Computed values

Within r2SCAN, Zn7ReO8(O2)4 (P1) is found to have a density of 5.08 g/cm³, an energy above competing phases of 265 meV/atom and a cohesive energy of 3.67 eV/atom.

Measurements on Ca2CdAs2 (Cm) find a band gap of 1.0 eV (UV/vis absorption). Ca2CdAs2 (Cm) was studied in HSE06, where its calculated least direct gap equals 1.42 eV.

rhombohedral AuRb4S (R-3m) was studied in r2SCAN+rVV10, where its density equals 3.78 g/cm³, its energy above competing phases equals 53 meV/atom, its cohesive energy equals 2.36 eV/atom and its states at Fermi level equals 0.38 per eV per atom.

Within r2SCAN, cubic Cr2Hf (Fd-3m) (spin-paired calculation) is found to have a shear modulus of 72.5 GPa and a Young's modulus of 194 GPa.

Within the study of a defect (r2SCAN, along one configuration coordinate), W on Nb's site in LiNb3O8 (P21/c) is found to have a width of the defect's emission band at half its height, at 300 K of 0.65 eV and a defect's Huang-Rhys factor of 9.6.

Within r2SCAN, La3Ru2Sn3 (Cmcm) is found to have a formation energy of -0.6 eV per atom.

Within r2SCAN, KSbO3-type Ir3Bi3O11 (remark: the magnetic order is undecided) is found to have a magnetic moment of 0.0 μB per atom.

orthorhombic ReY2C2(101) (Pnma) was studied in r2SCAN, where its surface energy equals 1.7 J/m².

Within GW (G0W0@r2SCAN), orthorhombic Y4O4S3 (Amm2) (start: r²SCAN) is found to have a calculated band gap of 3.6 eV.

Within r2SCAN, orthorhombic AlFeHf(010) (Amm2) (slab: large) is found to have an adsorption energy of F by r2SCAN of -2.478 eV.

Within r2SCAN+rVV10, monoclinic MnCuTe4 (P2_1/c) is found to have a magnetic moment of 0.7 μB per atom.

Within r2SCAN, triclinic VAl24B7N32 (P1) (remark: the magnetic order is undecided) is found to have a magnetic moment of 0.0 μB per atom.

A hydrogen interstitial (H_i) in orthorhombic AuErSrSe3 (Cmcm) was studied in r2SCAN+rVV10, against HSE06's band edges (remark: 4f levels left out), where its defect's deepest level, from the nearer band edge equals 0.98 eV, its defect's donor level, below the conduction-band bottom equals 0.98 eV and its defect's acceptor level, above the valence-band top equals 1.03 eV.

orthorhombic PtRu5 (Cmmm) was studied in r2SCAN, where its bulk modulus equals 324 GPa.

Sr (Im-3m) was studied in r2SCAN+rVV10, where its elongation of the equilibrium shape equals 1, its flatness of the equilibrium shape equals 1, its mean surface energy of the equilibrium shape equals 0.449 J/m², its formation energy of a 5 nm particle equals 0.205 eV per atom and its sphericity of the equilibrium shape equals 0.96.

Within r2SCAN, orthorhombic SnAu2BaS4 (C222_1) is found to have a bulk modulus of 33 GPa.